{"formula": "Ta2Ru3", "sg": "I4/mmm", "xc": "r2SCAN", "heat of formation [eV atom⁻¹]": -0.31}
{"formula": "tetragonal Hf4ZrC4", "sg": "I4/m, No. 87", "xc": "r2SCAN", "bulk modulus B [GPa]": 201}
{"formula": "LiAlF4", "sg": "P21/c", "case": "element: F", "xc": "r²SCAN, with a core hole", "ΔEB of F 1s (max − min over sites) [eV]": 1.29}
{"formula": "Na2SnTeO6", "sg": "P21/c", "xc": "HSE06", "volume per atom [Å³ per atom]": 11.4, "lab value": "volume = 11.35 Å³/atom (diffraction)"}
{"formula": "AgMg2GaTe4", "sg": "I-42m", "xc": "r²SCAN+rVV10", "effective static dielectric constant seen by a point charge": 8.9}
{"formula": "orthorhombic Ba2BiFeSe5", "sg": "Pnma, No. 62", "xc": "r²SCAN+rVV10", "heat of formation [eV atom⁻¹]": -1.35}
{"formula": "triclinic Y7Al24VO48", "sg": "P1, No. 1", "xc": "HSE06", "calculated bandgap [eV]": 3.45}
{"formula": "monoclinic Ga2Sb2Te5", "sg": "C2/m, No. 12", "case": "(001) face", "xc": "rev-vdW-DF2", "WF [eV]": 5.02}
{"formula": "monoclinic BaIr2Sb2", "sg": "P2_1/m, No. 11", "case": "(100) face", "xc": "the study of adsorption in HSE06 (starting from r²SCAN's structures)", "Ead of O using HSE06 [eV]": 0.26, "Ead of C using HSE06 [eV]": 2.69, "HSE06 adsorption energy difference ΔE_C* − ΔE_O* [eV]": 2.428}
{"formula": "tetragonal Ag4SiO4", "sg": "P4_2/n, No. 86", "xc": "r²SCAN+rVV10", "net spin moment [μB/atom]": 0.00}
{"formula": "Ga2SnO4", "sg": "Ama2", "xc": "r2SCAN", "mass per unit volume [g cm⁻³]": 5.12, "formation energy ΔEcp relative to the most competing phases [meV atom⁻¹]": 69, "cohesive energy [eV atom⁻¹]": 4.72}
{"formula": "TiTa2Nb2", "sg": "I4/mmm", "xc": "PBEsol", "heat of formation [eV atom⁻¹]": 0.04}